Calculated properties

With GGA-PBEsol, we obtain for hexagonal Mn$_{2}$Nb [P6$_{3}$/mmc] a formation energy of -0.20 eV/atom. In the lab, it shows a formation enthalpy of -45.2 kJ/mol (at 298 K, by drop calorimetry).
With SCAN, we obtain for cubic ZrSrO$_{3}$ a Poisson's ratio (Hill average) of 0.257, a longitudinal speed of sound in a polycrystal of 7.516 km/s, a transverse speed of sound in a polycrystal of 4.301 km/s and an elastic Debye temperature of 587.0 K. As measured, ZrSrO3 (Pnma) has a Poisson's ratio of 0.25.
With GGA-PBE, we obtain for monoclinic VTaS$_{5}$ [Pm] a net magnetic moment of 0.04 μB/atom.
Calculations on ε-FeSi [P213] (at 2 GPa) with MACE-MPA-0 (machine-learned potential) (remark: without LO-TO splitting) yield a highest zone-center phonon frequency of 393 cm-1. Measurements on FeSi (cubic B20, P213) at ambient pressure find a highest zone-centre phonon of 436 cm⁻¹ (Raman scattering).
With GGA-PBE, we obtain for Ni2CoPd [P4/mmm] (remark: doubtful) a net magnetic moment of 0.84 μB/atom.
Calculations on rhombohedral NaSbSe$_{2}$ [R-3m] with r²SCAN yield a volume of 25.8 Å³/atom.
Calculations on cubic AgTi [Pm-3m] with PW91 yield a volume of 17.6 Å³/atom. As measured, AgTi (P4/mmm) has a volume of 17.17 Å³/atom (diffraction).
With PBE+D3(BJ), we obtain for monoclinic ordered Ge$_{0.25}$Si$_{0.75}$O$_{2}$ [C2] a hole mass (harmonic mean over directions) of 2.381 m_e.
With GGA-PBE, we obtain for Li2PbIn [Pmmm] (P4/mmm order with 33% unlike pairs) a density of states within about 0.4 eV of the Fermi level of 0.346 states/eV per atom and an energy relative to the P4/mmm order with 67% unlike pairs of -1.712 meV/atom.
With r²SCAN, we obtain for cubic Co$_{2}$Ti [Fd-3m] (at the lattice parameters of ZrCo$_{2}$) (remark: doubtful) a lowest optical phonon at the zone centre (negative if imaginary) of 112.4 cm⁻¹.
Calculations on orthorhombic HfO$_{2}$ [Pbca] (+0.8% (001) biaxial strain) with GGA-PBE yield a mean in-plane stress, positive in tension of 3.462 GPa.
With GGA-PBE, we obtain for cubic TiZrBa$_{2}$O$_{6}$ [Fm-3m] (+1.5% uniaxial strain parallel to [110]) (remark: doubtful: the result may have an error that comes from the set-up or the analysis) a mean electron effective mass of 0.61 m_e.
With PET-OMat-S (machine-learned potential), we obtain for Ba2LaAl3O9 [P-3m1] a bulk modulus of 156 GPa.
With SCAN, we obtain for CrAl3O6 [R3] (at 1.5 GPa) a calculated band gap of 3.76 eV.
Calculations on a two-dimensional crystal of BiSb$_{3}$Se$_{2}$Te$_{4}$ (-0.8% in-plane uniaxial strain perpendicular to the shortest lattice vector) with HSE yield a calculated band gap of 1.03 eV.
Calculations on 3R-InAgO$_{2}$ with GGA-PBEsol yield a bulk modulus of 124 GPa.
Calculations on monoclinic InSc$_{2}$N$_{3}$ [C2/m] with LDA yield a volume of 11.4 Å³/atom.
With LDA, we obtain for tetragonal Nb$_{2}$O$_{5}$ [I4/mmm] (remark: doubtful: it includes the strain energy of another functional's geometry) a formation energy of -2.86 eV/atom. In experiments on Nb2O5 (phase not stated), the formation enthalpy is -454 kcal/mol (298 K).
With PET-OMAD-S+D3(BJ) (machine-learned potential), we obtain for trigonal Hf$_{2}$Si$_{3}$C$_{5}$ [P3m1] (+1% (11-20) biaxial strain) a volume of 12.4 Å³/atom.
Calculations on trigonal ordered Sn$_{0.375}$Ge$_{0.375}$Si$_{0.25}$ [P3m1] with GGA-PBEsol (remark: doubtful) yield a density of states within about 0.2 eV of the Fermi level of 0.066 states/eV per atom.
Calculations on TaMoGe2Si2 [Amm2] with r²SCAN yield a density of states within about 0.2 eV of the Fermi level of 0.273 states/eV per atom.
Calculations on orthorhombic AlIn$_{2}$SbAs$_{2}$ [Imm2] with GGA-PBE yield a formation energy of -0.25 eV/atom.
Calculations on Heusler MnRu2Si [Fm-3m] (+1.5% biaxial strain in the (001) plane) with GGA-PBEsol yield a density of states within about 0.2 eV of the Fermi level of 0.579 states/eV per atom, a mean Fermi velocity of 2.970 10⁵ m/s, a spin polarisation near the Fermi level of 94.66 %, a largest spin moment on one atom of 2.869 μB, an energy relative to the unstrained cell of 7.352 meV/atom and a mean in-plane stress, positive in tension of 6.364 GPa.
With SevenNet-0 (machine-learned potential), we obtain for rhombohedral SnZnO$_{3}$ [R32] an elastic constant C44 of 38.93 GPa, a Poisson's ratio (Hill average) of 0.379, a longitudinal speed of sound in a polycrystal of 5.657 km/s, a transverse speed of sound in a polycrystal of 2.498 km/s and an elastic Debye temperature of 367.8 K.
Calculations on tetragonal CuBa$_{2}$Tl$_{2}$O$_{6}$ [I4/mmm] (+4.5% uniaxial strain parallel to [110]) with GGA-PBE yield a mean transverse strain of -1.129 %.
Calculations on orthorhombic AuLi$_{2}$P [Cmcm] with PBE+D3(BJ) yield a volume of 15.6 Å³/atom.
With GGA-PBE, we obtain for tetragonal AgSrSeH [P4/nmm] a bulk modulus of 44 GPa.
With rev-vdW-DF2, we obtain for hexagonal In$_{2}$BeSiC$_{2}$ [P-6m2] a density of states within about 0.2 eV of the Fermi level of 0.220 states/eV per atom.
Calculations on trigonal Sn$_{3}$Ge$_{2}$C [P3m1] with revPBE yield a density of states within about 0.2 eV of the Fermi level of 0.315 states/eV per atom.
With PBEsol+SOC, we obtain for hexagonal MoTiGe$_{2}$ [P-6m2] (+2.4% biaxial strain parallel to (0001), zero out-of-plane strain) a density of states within about 0.2 eV of the Fermi level of 0.684 states/eV per atom and a mean Fermi velocity of 3.311 10⁵ m/s.
With r²SCAN, we obtain for triclinic NiBa$_{2}$Se$_{3}$O$_{9}$ [P-1] a largest spin moment on one atom of 1.690 μB.
With GGA-PBEsol, we obtain for monoclinic Zn$_{4}$MgCaAs$_{4}$ [P2/m] (-1.2% (001) biaxial strain) a lattice constant a of 6.717 Å, a lattice constant b of 4.036 Å, a lattice constant c of 7.095 Å, a density of 5.401 g/cm³, a mean distance to the nearest neighbour of 2.558 Å and a shortest distance from Zn to its first shell of neighbours of 2.467 Å.